Simulation summary

| crystal | symmetry | case | functional | computed smallest valence-to-conduction band gap at the same k-point [eV] | observed |
|---|---|---|---|---|---|
| HgZn4S2Te3 | R3m | +1% biaxial strain in the (0001) plane | PBE0 | 0.983 | - |
| trigonal In6Se5S | P3m1, trigonal | - | HSE06+D3(BJ) | 1.197 | - |
| monoclinic HfSn2Se6 | C2/m, monoclinic | - | hybrid DFT (HSE06) | 1.371 | - |
| rhombohedral La4Ti3O12 | R-3, rhombohedral | - | mBJ | 3.777 | optical gap = 3.9 eV (at an unstated temperature, from a diffuse-reflectance Tauc plot, on a powder) |
| rhombohedral LaSn2BiO6 | R-3, rhombohedral | +0.5% uniaxial strain along [11-20] | HSE06@PBE | 2.383 | - |
| triclinic Pd2Si5GeP4 | P1, triclinic | -3% uniaxial strain along [010] | SCAN | 1.065 | - |
| weberite-type La3NbO7 | Pnma, orthorhombic | +1.2% biaxial strain in the (100) plane | GW (G₀W₀@r2SCAN) | 4.809 | - |
| Ga4B3As7 | R3m | - | GW (G₀W₀@r2SCAN) | 0.986 | - |
| PbSe | I4/mmm | - | vdW-DF2 | 1.263 | PbSe (rocksalt, Fm-3m): smallest direct gap = 0.29 eV (300 K, direct) |
| wurtzite BeO | P63mc | - | DFT-LDA | 7.597 | band gap = 10.59 eV (wurtzite) |
| rhombohedral Ga2AlB2P5 | R3m, rhombohedral | on the lattice of Ga2AlB2As5 | MGGAC | 1.347 | - |
| orthorhombic MgZn4O5 | Immm, orthorhombic | +1% biaxial strain in the (001) plane | hybrid DFT (HSE06) | 3.002 | Zn0.8Mg0.2O (alloy, Fm-3m): smallest direct gap = 4.73 eV (film, abstract says band gap) |